Computed values

crystal; symmetry; method; remark; E_form [eV/atom]; lab value
Co8MoNiTa2; No. 156; SOGGA; doubtful: it includes the strain energy of another functional's geometry; -0.1; -
VCr7; I4/mmm; GGA-PBEsol; -; 0.0; -
As2OSc2Tl2; No. 139; SevenNet-0 (machine-learned potential); doubtful: it includes the strain energy of another functional's geometry; -1.2; -
Cu2GeSc2Se8Si; No. 5; GGA-PBEsol; -; -0.7; -
Er2NO; R-3m; SevenNet-l3i5 (machine-learned potential); not the ground state; -2.4; -
MgTe2Zr; No. 194; r²SCAN; -; -0.9; -
S7Sn3TeTi; No. 6; rev-vdW-DF2; -; -0.6; -
AlCuNi2; No. 10; r²SCAN; -; -0.3; AlCuNi2 (alloy, Pm-3m): formation enthalpy = -155.6 kJ/mol (high-temperature direct reaction calorimetry)
IrSr3; No. 182; optB88-vdW; doubtful: it includes the strain energy of another functional's geometry; -0.2; -
C6H2Br2N2O; No. 19; HSE06+D3(BJ); doubtful: it includes the strain energy of another functional's geometry; 0.1; -
GaSe (gallium(II) selenide); No. 225; LDA; -; -0.4; GaSe (phase not stated): formation enthalpy = -145 kJ/mol (single crystal, 298.15 K, combustion and synthesis calorimetry)
BaF10Ga2Sr; No. 5; GGA-PBEsol; -; -3.2; -
Fe17Lu2; No. 166; MACE-MPA-0 (machine-learned potential); -; 0.0; -
Mg4ZrAg5; P4/mmm; HSE; doubtful: it includes the strain energy of another functional's geometry; -0.2; -
Ge2Hf2V; No. 127; SG4; -; -0.7; -
Cl2INa; No. 194; MACE-MPA-0 (machine-learned potential); -; -1.1; -